* cubic perovskite lead metastannate, pressure: 7.5 GPa: AM05+SOC calculated energy gap 1.9 eV [measured: PbSnO3 (Fd-3m) at ambient pressure: band gap 2.8 eV (powder, UV-vis diffuse reflectance)]
* tetragonal CsGeI2Br (space group P4/mmm, No. 123): PET-MAD-S 1.6 (machine-learned potential) c44 9.93 GPa, ν (Hill average) 0.260, longitudinal acoustic velocity (polycrystalline average) 2.824 km/s, transverse acoustic velocity v_T in polycrystalline form 1.609 km/s, θ_D from elastic constants 156.8 K
* ZnSnN2 (space group Ima2): LAK (remark: doubtful) electronic DOS in a window of about ±0.2 eV centered on the Fermi energy 0.019 states/eV per atom
* TiSiO4 (space group P2), -1.2% uniaxial strain along [010]: r²SCAN elastic strain energy 0.399 meV/atom, uniaxial stress (tension positive) -0.725 GPa
* tetragonal ordered AlSb0.5As0.5 (space group P-4m2, No. 115): HSE06@PBE calculated energy gap 1.4 eV
* rhombohedral Au5Ag2 (space group R-3m, No. 166), biaxial ε_∥ = -1.5%, (0001) plane: GGA-PBEsol electronic DOS in a window of about ±0.2 eV centered on the Fermi energy 0.281 states/eV per atom
* tetragonal MoAs (molybdenum monoarsenide) (space group I41md, No. 109), biaxial ε_∥ = -1%, (001) plane: PET-OMAD-S (machine-learned potential) mean atomic volume 16 Å3/atom
* orthorhombic Ba2SrTi3O9 (space group Amm2, No. 38), -1.5% biaxial strain parallel to (001), zero out-of-plane strain: GGA-PBEsol (remark: doubtful) m_h* (harmonic average over directions) 1.147 mₑ
* hexagonal InVTe4 (space group P-6m2, No. 187): PBE+D3(BJ) (remark: doubtful) mean atomic volume 26 Å3/atom
* columbite titania, under uniaxial strain of -3% in the [010] direction, other dimensions fixed: HSE06 calculated min. direct gap 4.196 eV [measured: unstrained TiO2 (anatase, I41/amd): smallest direct gap 3.5 eV]
* tetragonal CuCl (cuprous chloride) (space group I41/amd, No. 141): GGA-PBEsol mean atomic volume 20 Å3/atom [measured: CuCl (P63mc): volume 21.25 Å³/atom (diffraction)]
* orthorhombic GaAlNAs (space group Pmm2, No. 25), using the GaAlNP cell parameters: GGA-PBEsol mean nearest-neighbour distance 2.051 Å, mean distance d_avg of the 4 nearest atoms from the As site 2.332 Å
* rhombohedral PbMg3S4 (space group R3m, No. 160), pressure: 1 GPa: GGA-PBE electron effective mass m* 0.80 mₑ
* τ-AlMn (space group P4/mmm, No. 123): GGA-PBEsol lowest optical phonon frequency at Γ (imaginary shown as negative) 287.6 cm⁻¹
* Si4GeSn3 (space group P2), -1% biaxial strain in the (001) plane: MACE-MPA-0 (machine-learned potential) mean atomic volume 26 Å3/atom
* monoclinic Ge6SSe3Te2 (space group C2/m, No. 12): optB86b-vdW (remark: doubtful: it includes the strain energy of another functional's geometry) enthalpy of formation -0.2 eV atom⁻¹
* tetragonal AlVSe4 (space group I-4, No. 82), biaxial ε_∥ = +1.2%, (001) plane: GGA-PBEsol lattice strain perpendicular to the (001) planes -0.948 %
* rhombohedral ScB4N5 (space group R3m, No. 160): LDA calculated energy gap 1.3 eV
* trigonal ordered In0.5Ga0.5P (space group P3m1, No. 156), -2.25% biaxial strain parallel to (10-10), zero out-of-plane strain: GGA-PBE electron effective mass m* 0.09 mₑ [measured: In0.5Ga0.5P (alloy, F-43m): electron mass 0.092 m_e (film, optically detected cyclotron resonance)]
* CuPt-ordered In0.5Ga0.5Sb, -2.4% strain applied along the [0001] axis: GGA-PBE mean atomic volume 33 Å3/atom
* CdI2 (cadmium(II) iodide), 2D sheet: PW91 electron affinity 4.0 eV
* hexagonal Ti7Nb2 (space group P-6m2, No. 187): GGA-PBE unit-cell edge length a 4.638 Å, c lattice constant 8.406 Å, density 5.523 g/cc, mean nearest-neighbour distance 2.715 Å
* monoclinic ordered IrGe0.5Si0.5 (space group P21, No. 4), +1.5% biaxial strain parallel to (001), zero out-of-plane strain: GGA-PBE elastic strain energy 8.856 meV/atom, direction-averaged in-plane stress σ_ip (positive for tension) 6.705 GPa
* trigonal Mg6SeTe5 (space group P-3m1, No. 164): GGA-PBE enthalpy of formation -0.9 eV atom⁻¹
* monoclinic KBi5V4O18 (space group Cm, No. 8): r²SCAN magnetization M 0.0 μB per atom
* trigonal FeCoPd (space group P3m1, No. 156): EAM (force field) VRH shear modulus G 52.78 GPa, VRH Young's modulus 143.1 GPa, c11 263.9 GPa, c12 130.5 GPa, c13 106.0 GPa, c33 275.0 GPa
* W2TeMoO12 (space group Pmmm), at 4.5 GPa: GGA-PBEsol mean atomic volume 13 Å3/atom
* tetragonal ZnCdCuO3 (space group P4mm, No. 99): r²SCAN+rVV10 calculated energy gap 0.0 eV
* rhombohedral BiInO3 (bismuth indate) (space group R32, No. 155), shear strain of +0.75% between the [1-100] and [11-20] directions: GGA-PBEsol mean nearest-neighbour distance 2.223 Å, shortest Bi nearest-neighbour distance 2.291 Å, maximum first-shell Bi–neighbour separation r_max 2.474 Å
* orthorhombic Ta2Nb4AsP5 (space group Imm2, No. 44): PET-OMAD-S (machine-learned potential) mean atomic volume 16 Å3/atom
* Fe2Ni (space group Cmme): r²SCAN mean atomic volume 11 Å3/atom
* YRu3GaBi (space group P-6m2): GGA-PBEsol unit-cell edge length a 5.618 Å, c lattice constant 4.058 Å, density 10.04 g/cc, mean nearest-neighbour distance 2.676 Å